Calculated properties

K2Li2SnTe4 [Fmm2], +2.4% biaxial strain in the (001) plane
functional: HISS
calculated lowest direct band-gap energy E<sub>dir</sub>: 2.305 eV

TlCdPSe [R3m]
functional: PBEsol
remark: doubtful: the gap is so narrow that the bands may be crossed or inverted
calculated lowest direct band-gap energy E<sub>dir</sub>: 0.018 eV

Bi<sub>2</sub>O<sub>2</sub>Te [I4/mmm]
functional: HSE06
calculated lowest direct band-gap energy E<sub>dir</sub>: 1.720 eV

VLi<sub>3</sub>O<sub>4</sub> [C2/m]
functional: r2SCAN
calculated lowest direct band-gap energy E<sub>dir</sub>: 1.264 eV
experimental value: VLi3O4 (Pmn21): optical gap 3.87 eV (single crystal, UV-visible transmission edge)

ZnSe [P6<sub>3</sub>mc], with the lattice vectors of ZnS
functional: PBEsol
calculated lowest direct band-gap energy E<sub>dir</sub>: 1.884 eV
experimental value: unstrained ZnSe (F-43m): band gap 2.7 eV (bulk)

La<sub>3</sub>O<sub>4</sub>Br [P4/mmm]
functional: LDA
calculated lowest direct band-gap energy E<sub>dir</sub>: 2.717 eV

PbMg<sub>2</sub>SiAs<sub>4</sub> [I-4]
functional: HSE06
calculated lowest direct band-gap energy E<sub>dir</sub>: 1.290 eV

ordered Ca<sub>2</sub>PCl<sub>0.5</sub>Br<sub>0.5</sub> [P2/m], with the lattice vectors of Sr<sub>4</sub>P<sub>2</sub>ClBr
functional: GAM
calculated lowest direct band-gap energy E<sub>dir</sub>: 1.891 eV

ZnCd<sub>2</sub>Se<sub>3</sub> [I-4m2], under an applied pressure of 6 GPa
functional: r2SCAN0
calculated lowest direct band-gap energy E<sub>dir</sub>: 2.873 eV
experimental value: ZnCd2Se3 (alloy, P63mc) at ambient pressure: band gap 1.99 eV (295 K, photoluminescence)

BaB<sub>2</sub>GeO<sub>6</sub> [R-3], -1.5% strain applied along the [0001] axis
functional: LDA
calculated lowest direct band-gap energy E<sub>dir</sub>: 4.226 eV

Sn3Ge3S2Se2Te2 [Cm]
functional: HSE06
remark: doubtful: it relaxed to a cell whose proportions differ from the given one's by over 8%
calculated lowest direct band-gap energy E<sub>dir</sub>: 0.946 eV

wurtzite BP [P6<sub>3</sub>mc], ε<sub>biax</sub> = -1% in the (0001) plane
functional: M06-HF
calculated lowest direct band-gap energy E<sub>dir</sub>: 7.694 eV
experimental value: BP (F-43m): smallest direct gap 4.25 eV (film, photo- and electroreflectance)

AuLa<sub>2</sub>LiO<sub>2</sub>Te<sub>2</sub> [P-4m2]
functional: HSE06
calculated lowest direct band-gap energy E<sub>dir</sub>: 2.182 eV

Cd2Zn2SeS3 [C2]
functional: DSH
calculated lowest direct band-gap energy E<sub>dir</sub>: 2.867 eV

MoBiN<sub>3</sub> [Cmcm], with the lattice vectors of YMoN<sub>3</sub>
functional: AM05
calculated lowest direct band-gap energy E<sub>dir</sub>: 1.236 eV

Al<sub>2</sub>Cd<sub>2</sub>O<sub>5</sub> [R3m]
functional: HSE06
calculated lowest direct band-gap energy E<sub>dir</sub>: 2.055 eV
hole eff. mass (directional harmonic avg.): 2.501 m_0

AgKTe [P6<sub>3</sub>/mmc]
functional: HSE06
calculated lowest direct band-gap energy E<sub>dir</sub>: 1.300 eV

Sn<sub>2</sub>HfS<sub>5</sub>Se [Cm], -3% strain applied along the [001] axis
functional: GW (G0W0 from PBE)
calculated lowest direct band-gap energy E<sub>dir</sub>: 1.637 eV

CaH4Se2Br2 [C2/m]
functional: TASK
calculated lowest direct band-gap energy E<sub>dir</sub>: 5.335 eV

Rb2TeBr4I2 [C2/m]
functional: HSE06
calculated lowest direct band-gap energy E<sub>dir</sub>: 2.610 eV

CsBr [R3m]
functional: SCAN+rVV10
calculated lowest direct band-gap energy E<sub>dir</sub>: 4.696 eV
experimental value: CsBr (Pm-3m): band gap 7.3 eV

BaHN [I4mm]
functional: PBEsol
calculated lowest direct band-gap energy E<sub>dir</sub>: 1.556 eV

ordered Ga<sub>0.5</sub>Al<sub>0.5</sub>As [P3m1], (0001) biaxial strain, ε<sub>∥</sub> = +1.5%, ε<sub>⊥</sub> = 0
functional: HSE06
calculated lowest direct band-gap energy E<sub>dir</sub>: 1.381 eV

ordered Mg<sub>0.8</sub>Hg<sub>0.2</sub>S<sub>0.2</sub>Te<sub>0.8</sub> [R3m]
functional: HSE12
calculated lowest direct band-gap energy E<sub>dir</sub>: 1.735 eV

K<sub>4</sub>OI<sub>2</sub> [I4/mmm]
functional: HSE06
calculated lowest direct band-gap energy E<sub>dir</sub>: 2.536 eV

KLi₂F₃ [I4/mmm], keeping the RbLi₂F₃ lattice
functional: GW (G0W0 from HSE06)
calculated lowest direct band-gap energy E<sub>dir</sub>: 11.82 eV

SrBaSbI [R3m]
functional: HSE06
calculated lowest direct band-gap energy E<sub>dir</sub>: 1.907 eV
hole eff. mass (directional harmonic avg.): 0.631 m_0

B<sub>2</sub>AsSb [R3m], -3% strain applied along the [1-100] axis
functional: SOGGA
remark: doubtful: the gap is so narrow that the bands may be crossed or inverted
calculated lowest direct band-gap energy E<sub>dir</sub>: 1.382 eV

γ-TeO<sub>2</sub> [P2<sub>1</sub>2<sub>1</sub>2<sub>1</sub>], uniaxial strain ∥ [100]: -3.6%, transverse dimensions constant
functional: PBEsol+D3
calculated lowest direct band-gap energy E<sub>dir</sub>: 3.027 eV
experimental value: unstrained TeO2 (alpha-TeO2 (paratellurite), P41212): smallest direct gap 3.79 eV (powder, diffuse reflectance spectroscopy)

InGaBi2S2 [Cm], +2.25% shear strain between [001] and [010]
functional: HSEsol+SOC
calculated lowest direct band-gap energy E<sub>dir</sub>: 0.426 eV

Fr2BaSrF6 [Fm-3m], -1% biaxial strain in the (111) plane
functional: HISS
calculated lowest direct band-gap energy E<sub>dir</sub>: 8.405 eV
strain energy per atom: 0.685 meV/atom
average in-plane stress (tensile positive): -0.466 GPa

In<sub>2</sub>Ba<sub>3</sub>O<sub>5</sub>Se [P4/mmm]
functional: LDA
calculated lowest direct band-gap energy E<sub>dir</sub>: 0.492 eV